DFT (r2SCAN) run on monoclinic AgGe2Te3 (C2/c, No. 15), biaxially strained by +2% in the (010) plane finished: density of states within about 0.4 eV of the Fermi level = 0.440 states/eV per atom, energy relative to the unstrained cell = 5.714 meV/atom, mean in-plane stress, positive in tension = 1.806 GPa
DFT (r2SCAN) run on tetragonal CrPt9Ag2 (P4/mmm, No. 123), magnetic moments reversed on every other (110) plane (remark: doubtful) finished: energy relative to the ferromagnetic start = -26.27 meV per Cr atom
DFT (r2SCAN) run on trigonal TlNiGaF6 (P312, No. 149) finished: elastic constant C33 = 53.55 GPa, elastic constant C44 = 15.37 GPa, largest spin moment on one atom = 1.757 μB, Poisson's ratio (Hill average) = 0.337, longitudinal speed of sound in a polycrystal = 3.718 km/s, transverse speed of sound in a polycrystal = 1.842 km/s
PET-OMAD-S (machine-learned potential) run on rutile ruthenium dioxide, biaxially strained by +0.5% in the (110) plane finished: volume = 10.4 Å³/atom [lab value: unstrained RuO2 (P42/mnm): volume = 10.46 Å³/atom (diffraction)]
r2SCAN+rVV10 run on monoclinic InGaAl4Se6 (Cm, No. 8), applied [010]–[001] shear of +3.38% (remark: doubtful) finished: electron effective mass = 0.55 m_e
mBJ run on SnF4 (C2/c), at 3 GPa finished: computed band gap = 5.58 eV
HISS run on tetragonal BaPbO2 (P4/mmm, No. 123) finished: volume = 19.2 Å³/atom
MGGAC run on orthorhombic VCoGe (Pnma, No. 62) (remark: doubtful: the average over energy may be far from the value at the Fermi level itself, and can even change the other way) finished: density of states within about 0.4 eV of the Fermi level = 0.733 states/eV per atom
DFT (LDA) run on 4Hc-tantalum diselenide, +1% biaxial strain parallel to (0001), zero out-of-plane strain finished: density of states within about 0.4 eV of the Fermi level = 0.692 states/eV per atom
DFT (r2SCAN) run on C4H8N10O8 (P-1), +3% biaxial strain in the (001) plane finished: computed smallest direct gap = 2.949 eV
rSCAN run on PtPdNi2SiGe3 (Pm), -2.4% uniaxial strain along [001] finished: density of states within about 0.2 eV of the Fermi level = 0.292 states/eV per atom
DFT (PBEsol) run on Hf6NO (P-3), +2% biaxial strain in the (0001) plane finished: density of states within about 0.4 eV of the Fermi level = 0.572 states/eV per atom, energy relative to the unstrained cell = 11.95 meV/atom, mean in-plane stress, positive in tension = 5.466 GPa